Compound; Space group; System; experiment; Functional; Remark; Result
TiGe; F-43m; on the lattice of SnGe; -; revPBE; without LO-TO splitting; highest phonon wavenumber at q = 0 (without LO–TO splitting) 180 cm⁻¹
MoSeTe; P-6m2; +1.5% uniaxial strain along [1-100]; -; optB88-vdW; -; volume per atom 24.5 Å3/atom
Ga6NP5; C222; -; -; DFT-PBE; -; volume per atom 19.1 Å3/atom
Mn2OSe; R-3m; at 10 GPa; -; DFT-PBEsol; -; "average DOS within approximately ±0.2 eV of the Fermi level 0.497 states/eV per atom; ⟨v_F⟩ 3.309 10⁵ m/s; spin polarization around the Fermi energy -27.70 %; largest local spin magnetic moment μ_spin 3.278 Bohr magnetons"
thortveitite-type In2Ge2O7; C2/m; -; band gap = 4.43 eV; GW (G0W0@PBE); -; computed minimum direct band gap 3.233 eV
Sn2SSe; Pmn21; -1.5% biaxial strain in the (010) plane; -; rev-vdW-DF2; doubtful; m_e* 0.23 m0
Ni2GeSi; P2_1/m; at 6 GPa; -; PET-MAD-S 1.6 (machine-learned potential); -; volume per atom 12.2 Å3/atom
MnLiO2; Fddd; -1.5% biaxial strain in the (001) plane; -; RPBE; -; magnetic moment 0.00 μB/atom
Al6GaYO12; P1; -; -; DFT-r2SCAN; -; volume per atom 10.3 Å3/atom
CdTeMoO6; P-42_1m; +1.2% biaxial strain in the (001) plane; unstrained CdTeMoO6 (P-421m): volume = 14.05 Å³/atom (diffraction); rev-vdW-DF2; -; volume per atom 14.4 Å3/atom
MoSiC2; P-4m2; -; -; DFT-PBEsol; -; volume per atom 11.6 Å3/atom
InSc4N5; I4/mmm; -; -; DFT-PBEsol; -; volume per atom 11.5 Å3/atom